First-principles data

We ran DFT-HSE06 on a two-dimensional structure of InGaSeTe (remark: doubtful) and found that its CBM depth below vacuum is 4.15 eV. We ran MS0 on KTlAu$_{2}$Te$_{2}$(11$\bar{2}$0) [P$\bar{3}$m1] (7.0 Å thick film) and found that its CBM depth below vacuum is 3.48 eV. We ran PET-MAD-S 1.6 (machine-learned potential) on $\mathrm{Tl_{In}}$ in BiInO$_{3}$ [R3c] (1 of 8 replaced) and found that its substitution energy is 2.64 eV. When the (110) surface of Ir4Zn5 [I4/mmm] (11.2 Å film) is calculated with DFT-HSE06 (remark: doubtful: it includes the strain energy of another functional's geometry), the surface energy is 2.41 J/m². When Nb$_{2}$MnPd(110) [P4/mmm] (8.1 Å thick film) is calculated with DFT-r2SCAN, the DOS within ~0.2 eV of E$_{F}$ is 0.729 states/eV per atom. When CdHg$_{2}$SSe$_{2}$(100) [Cmc2$_{1}$] (19.2 Å thick film) is calculated with Stillinger-Weber (force field), the surface energy is 0.55 J/m². We ran DFT (LDA) on Pd$_{3}$PtSn$_{8}$ [Pm$\bar{3}$m] (remark: doubtful: it includes the strain energy of another functional's geometry) and found that its formation energy referenced to the Fm$\bar{3}$m phases of PtSn$_{2}$ and PdSn$_{2}$ is 2.909 meV per atom. We ran DFT-PBEsol on FeCoNi$_{2}$Pt$_{4}$ [I4/mmm] and found that its volume per atom is 13.0 Å³/atom. When UPd2Ge2 [I4/mmm] is calculated with HSEsol (remark: not the ground state), the calculated band gap is 0.00 eV. When Zr$_{3}$VCo$_{2}$ [Fmm2] is calculated with PET-OMat-S (machine-learned potential) (remark: doubtful: the cell and its end members may not have kept one structure), the formation energy referenced to the I4/mcm phases of V$_{2}$Co and Zr$_{2}$Co is 81.07 meV per atom. When $\mathrm{Sb_{Bi}}$ in Cu$_{4}$Sn$_{3}$Bi [Pmm2] (1 of 4 replaced) is calculated with DFT-HSE06, the substitution energy is -0.25 eV. We ran DFT-r2SCAN on Zr$_{4}$NS [I4$_{1}$md] and found that its formation energy is -1.24 eV/atom. When the (11-20) surface of AgInSe2 [R-3m] (3.9 Å film) is calculated with DFT-HSE06, the calculated band gap is 3.30 eV. Experiment gives bulk AgInSe2 (I-42d) a band gap of 1.2 eV (powder, optical band gap). We ran DFT-HSE06 on a (11$\bar{2}$0) surface slab of KIrS$_{2}$ (~11 Å thick, indexed on the ordered crystal's axes) and found that its ionization potential (IP) is 3.94 eV. When TiNb$_{3}$CN$_{3}$ [R3m] is calculated with DFT-PBEsol, the DOS within ~0.2 eV of E$_{F}$ is 0.391 states/eV per atom, the Hill shear modulus is 173.2 GPa, the Young's modulus (Voigt–Reuss–Hill average) is 437.6 GPa, the stiffness matrix element C11 is 524.9 GPa, the stiffness matrix element C12 is 171.4 GPa and the stiffness matrix element C13 is 221.1 GPa. When LiNbO3-type ZnSnO$_{3}$ [R3c] is calculated with mTASK, the calculated band gap is 2.90 eV. As measured, ZnSnO3 (R3c) has a band gap of 3.4 eV.